## β-molybdenum diboride, substitutional Ru impurity at the Mo site, 1-in-8 replacement
r2SCAN meta-GGA results
length of lattice vector a: 3.007 Å
c-axis lattice parameter: 20.85 Å
doped-site bond distance d_avg, averaged over the 10 nearest neighbours: 2.348 Å
per-atom volume change ΔV/V0: -0.560 %

## tetragonal CoPt4 (I4/mmm), substitutional Fe impurity at the Co site, 1-in-5 replacement
r2SCAN meta-GGA results
length of lattice vector a: 2.727 Å
c-axis lattice parameter: 19.62 Å
doped-site bond distance d_avg, averaged over the 12 nearest neighbours: 2.672 Å
per-atom volume change ΔV/V0: 0.415 %

## tetragonal Ti2Ge (P4/nmm), substitutional Hf impurity at the Ti site (5-fold site), 1-in-16 replacement
DFT (PBEsol) results
length of lattice vector a: 3.666 Å
c-axis lattice parameter: 7.147 Å
doped-site bond distance d_avg, averaged over the 5 nearest neighbours: 2.700 Å
per-atom volume change ΔV/V0: 1.241 %

## monoclinic Hf2Ni2Si3 (P21/m)
r2SCAN meta-GGA results
length of lattice vector a: 3.825 Å
b: 6.374 Å
c-axis lattice parameter: 8.440 Å

## tetragonal FeCo3Ni12 (P4/mmm)
r2SCAN meta-GGA results
length of lattice vector a: 3.482 Å
c-axis lattice parameter: 14.10 Å

## trigonal Si3GeSn2 (P3m1), substitutional Pb impurity at the Si site (site 5 of 6), 1-in-18 replacement
r2SCAN meta-GGA results
length of lattice vector a: 4.132 Å
c-axis lattice parameter: 20.75 Å
doped-site bond distance d_avg, averaged over the 4 nearest neighbours: 2.746 Å
per-atom volume change ΔV/V0: 1.943 %

## A-type gadolinium sesquioxide, substitutional Na impurity at the Gd site, 25% Na substitution
DFT (PBEsol) results
length of lattice vector a: 3.806 Å
c-axis lattice parameter: 5.235 Å
doped-site bond distance d_avg, averaged over the 7 nearest neighbours: 2.384 Å
per-atom volume change ΔV/V0: -5.175 %

## hexagonal yttrium disilicide
r2SCAN meta-GGA results
length of lattice vector a: 4.073 Å
c-axis lattice parameter: 3.994 Å
measured: a = 3.85, c = 4.14 Å (diffraction)

## orthorhombic Rb4Zn2PbSn (Amm2)
r2SCAN meta-GGA results
length of lattice vector a: 6.746 Å
b: 11.45 Å
c-axis lattice parameter: 8.302 Å

## orthorhombic Sc2Si3 (Fdd2), substitutional Zr impurity at the Sc site, 1-in-12 replacement
r2SCAN meta-GGA results
length of lattice vector a: 9.021 Å
b: 13.71 Å
c-axis lattice parameter: 5.333 Å
doped-site bond distance d_avg, averaged over the 9 nearest neighbours: 2.857 Å
per-atom volume change ΔV/V0: -0.125 %

## NbVMn2 (P4/mmm), Mg substituting for Mn, 6.25% Mg
r2SCAN meta-GGA results
length of lattice vector a: 2.970 Å
c-axis lattice parameter: 5.959 Å
doped-site bond distance d_avg, averaged over the 14 nearest neighbours: 2.792 Å
per-atom volume change ΔV/V0: 1.504 %

## rhombohedral PbCdSeTe (R3m), substitutional S impurity at the Te site, 1-in-7 replacement
r2SCAN meta-GGA results
length of lattice vector a: 4.439 Å
c-axis lattice parameter: 23.13 Å
doped-site bond distance d_avg, averaged over the 3 nearest neighbours: 2.557 Å
per-atom volume change ΔV/V0: -1.849 %